compound & space group & system & method & calculated energy gap [eV] & measured \\
\hline
LiHF$_{2}$ & I$\bar{4}$m2 & - & r²SCAN & 8.34 & - \\
Rb$_{2}$(NO$_{2}$)(OH)·H$_{2}$O & Pm & - & HSE & 4.31 & - \\
HfNI & P2$_{1}$/m & - & HSE & 3.02 & - \\
CaSbI2 & P-3m1 & - & HSE & 1.24 & - \\
IrNaS$_{2}$ & P6$_{3}$/mmc & - & HSE & 2.02 & - \\
Ba$_{2}$Tl$_{2}$O$_{3}$ & I2$_{1}$3 & - & r²SCAN & 0.73 & - \\
ZnIrMgLi & F$\bar{4}$3m & - & GGA-PBEsol & 0.00 & - \\
Na$_{2}$KHS$_{2}$ & P6$_{3}$mc & - & HSE & 3.52 & - \\
TiHfO$_{4}$ & P$\bar{4}$m2 & - & r²SCAN & 2.81 & TiHfO4 (orthorhombic, Pbcn): optical gap 3.42 eV (nanostructure, nanocrystalline sputtered film, allowed indirect transition, optical transmission) \\
TiCoKO$_{4}$ & Pma2 & - & HSE & 3.98 & - \\
InPtMgSc & F$\bar{4}$3m & - & GGA-PBEsol & 0.00 & - \\
orthorhombic Sr$_{2}$Si & - & start: r²SCAN & GW (G₀W₀@r2SCAN) & 0.94 & - \\
Ga$_{2}$Ru$_{2}$La & P4/mmm & - & r²SCAN & 0.00 & - \\
RbLaPdO3 & C2/m & - & HSE & 2.14 & - \\
KLiHgS2 & I-4m2 & - & G0W0 with spin-orbit coupling & 2.36 & - \\
Te$_{2}$ICl & C2/m & - & HSE06+D3 & 1.23 & - \\
CsInSe2 & I-4m2 & - & r2SCAN+rVV10 & 1.55 & CsInSe2 (phase not stated): band gap 2.81 eV \\
TeO$_{2}$ & P2$_{1}$2$_{1}$2$_{1}$ & - & DD-r2SCANH with spin-orbit coupling & 4.83 & TeO2 (P41212): optical gap 3.5 eV \\
OsCrAs$_{4}$ & P2/m & - & HSE & 0.39 & - \\
NaSbF4 & P2/c & - & DD-r2SCANH with spin-orbit coupling & 7.64 & - \\
alpha-HgS & - & - & HSE06 with spin-orbit coupling & 2.20 & band gap 2.0 eV (hexagonal, 300 K) \\
In$_{2}$SeS & R3m & - & HSE & 1.41 & - \\
YTa2O6 & Pmn21 & - & r²SCAN & 0.00 & - \\
NbZr$_{2}$NaN$_{4}$ & Cmmm & - & HSE & 0.00 & - \\
NaBO$_{2}$ & Pnma & - & HSE & 6.05 & - \\
LiLaO$_{3}$H$_{2}$ & P2$_{1}$ & - & HSE & 5.54 & - \\
ReAcN$_{3}$ & Pm$\bar{3}$m & - & r2SCAN+rVV10 & 0.00 & - \\
In$_{2}$MgSe$_{4}$ & R$\bar{3}$m & - & G0W0 with spin-orbit coupling & 1.61 & - \\
Pd$_{2}$MgLu & P6$_{3}$/mmc & - & r²SCAN & 0.00 & - \\
wolframite-type MoMgO$_{4}$ & P2/c & - & HSE & 4.09 & MoMgO4 (C2/m): band gap 4.97 eV (single crystal, optical absorption edge) \\
Sr$_{3}$RuC$_{4}$N$_{4}$ & P1 & - & r2SCAN+rVV10 & 1.55 & - \\
AgTlSe & Cmce & - & HSE & 0.82 & - \\